Hf3ZrS8 (space group P2/m) by HSE06 -> calculated smallest direct gap 1.326 eV
C40 chromium disilicide (space group P6$_2$22), -2% biaxial strain in the (0001) plane by DD-r2SCANH -> calculated smallest direct gap 1.167 eV; vs experiment: unstrained CrSi2 (P6222): smallest direct gap 0.67 eV (optical absorption)
Ca$_2$ICl$_3$ (space group Cm) by GW (G0W0 from PBEsol) -> calculated smallest direct gap 6.654 eV
Hf$_2$GeTiO$_8$ (space group Cmm2) by DD-RSH-CAM -> calculated smallest direct gap 5.049 eV
KNaSe$_6$At$_2$ (space group R3) by RS-DDH -> calculated smallest direct gap 2.080 eV
Sc$_5$CuS$_8$ (space group F$\bar{4}$3m) by PBEsol -> calculated smallest direct gap 0.965 eV
MgNa$_2$SnSSe$_3$ (space group Cm), on the lattice of MgAg2SnSSe3 by HSE06 -> calculated smallest direct gap 2.462 eV
magnesium indium selenide (MgIn$_2$Se$_4$) (space group I$\bar{4}$) by DD-r2SCANH -> calculated smallest direct gap 2.778 eV
rock-salt lead monotelluride (space group Fm$\bar{3}$m), +2.4% uniaxial strain along [111] by DD-RSH-CAM -> calculated smallest direct gap 1.019 eV; vs experiment: unstrained PbTe (rocksalt, Fm-3m): smallest direct gap 0.32 eV (300 K)
MoO3 (space group P63), -2.4% biaxial strain in the (10-10) plane by HSE06 -> calculated smallest direct gap 3.704 eV; vs experiment: MoO3 (orthorhombic alpha-MoO3, Pnma): smallest direct gap 3.2 eV (nanostructure, diffuse reflectance spectroscopy)
wurtzite zinc monoselenide (space group P6$_3$mc), -4.5% biaxial strain in the (10-10) plane by HISS -> calculated smallest direct gap 2.977 eV; vs experiment: unstrained ZnSe (wurtzite, P63mc): band gap 2.8 eV (0 K, direct)
CdZn$_6$Se$_7$ (space group R3m) by WC -> calculated smallest direct gap 0.903 eV
Pb4Se2STe (space group Cm) by HSE06 -> calculated smallest direct gap 0.931 eV
K$_2$CdGeSe$_4$ (space group I$\bar{4}$) by DD-RSH-CAM -> calculated smallest direct gap 3.179 eV
Rb$_2$LiIrI$_6$ (space group P$\bar{3}$m1) by LDA -> calculated smallest direct gap 1.298 eV
Sc$_2$SeTe$_2$ (space group R$\bar{3}$m) by OFR2 -> calculated smallest direct gap 1.187 eV